Calculated properties

crystal & space group & case & theory & atomic volume [Å3/atom] & measured \\
\hline
NiPdPtCo & Pmmm & - & vdW-DF-cx & 12.9 & - \\
GeS2 (germanium disulphide) & I-42d & - & PET-OMat-S (machine-learned potential) & 25.6 & volume 22.88 Å³/atom (diffraction) \\
NiW & P4/mmm & ε_biax = +1.6% in the (001) plane & CHGNet 0.3.0 (machine-learned potential) & 13.4 & - \\
Sn3Zn2O8 & P63mc & ε_biax = -1% in the (0001) plane & GGA-PBEsol & 12.1 & - \\
wurtzite SiGe & P63mc & -1.2% uniaxial strain along [11-20] & r2SCAN meta-GGA & 21.3 & - \\
ScAlO3 & P3m1 & - & PBE+D3(BJ) & 11.1 & ScAlO3 (Pnma): volume 9.30 Å³/atom (293 K, diffraction) \\
ordered Al0.25In0.75As & P-43m & - & SevenNet-l3i5 (machine-learned potential) & 28.0 & - \\
hafnon (hafnium(IV) silicate) & - & - & r2SCAN meta-GGA & 10.8 & volume 10.73 Å³/atom (diffraction) \\
WSSe & P-6m2 & ε_biax = +4.5% in the (0001) plane & PET-OMat-S+D3(BJ) (machine-learned potential) & 20.1 & - \\
Pb2ZnO3 & P4mm & - & rev-vdW-DF2 & 17.9 & - \\
Pt (platinum) & - & ε_biax = -0.8% in the (001) plane & PET-OMAD-S (machine-learned potential) & 15.0 & unstrained Pt (Fm-3m): volume 15.09 Å³/atom (diffraction) \\
GaB2Al3As6 & P31m & - & GGA-PBEsol & 19.5 & - \\
rocksalt caesium hydride & - & - & GGA-PBEsol & 30.7 & volume 32.40 Å³/atom (diffraction) \\
AlZnScO4 & R3m & - & GGA-PBEsol & 10.8 & - \\
Sn2Pd2TiZr & P-4m2 & at p = 2 GPa & GGA-PBE & 20.6 & - \\
Re2Ti2SSe7 & P3m1 & - & rev-vdW-DF2 & 20.8 & - \\